{"formula": "BaLa3Zn2", "sg": "P4mm", "xc": "GGA-PBEsol", "calculated energy gap [eV]": 0.00}
{"formula": "α-magnesium sesquicarbide", "case": "-2.4% biaxial strain in the (001) plane", "xc": "r²SCAN", "remark": "without LO-TO splitting", "highest Γ-point phonon frequency [cm⁻¹]": 1783}
{"formula": "SnGeO4", "sg": "Cmmm", "xc": "r²SCAN", "calculated smallest direct gap [eV]": 1.768}
{"formula": "rhombohedral In2Sb2S3Se3", "sg": "R3m, no. 160", "xc": "rVV10", "remark": "without LO-TO splitting", "highest Γ-point phonon frequency [cm⁻¹]": 255}
{"formula": "monoclinic MgPbHg2S4", "sg": "Cm, no. 8", "case": "on the lattice of MgCdHg2S4", "xc": "GGA-PBEsol", "remark": "without LO-TO splitting", "highest Γ-point phonon frequency [cm⁻¹]": 388}
{"formula": "monoclinic InScGaAl2N5", "sg": "Cm, no. 8", "xc": "r²SCAN", "remark": "doubtful", "m_h* (harmonic average over directions) [m₀]": 0.905}
{"formula": "cubic ScMnNiPt", "sg": "F-43m, no. 216", "case": "on the lattice of ScMnRhPt", "xc": "r²SCAN", "DOS near E_F (about ±0.2 eV) [states/eV per atom]": 0.657, "avg. Fermi velocity v_F [10⁵ m/s]": 4.974, "spin polarisation in the vicinity of the Fermi level [%]": -25.82, "maximum spin magnetic moment on a single atom [μ_B]": 4.227}
{"formula": "tetragonal Ni3Sn", "sg": "I4/mmm, no. 139", "xc": "GGA-PBEsol", "mean atomic volume [Å3/atom]": 12.4, "measured": "Ni3Sn (Fm-3m): volume 13.37 Å³/atom (diffraction)"}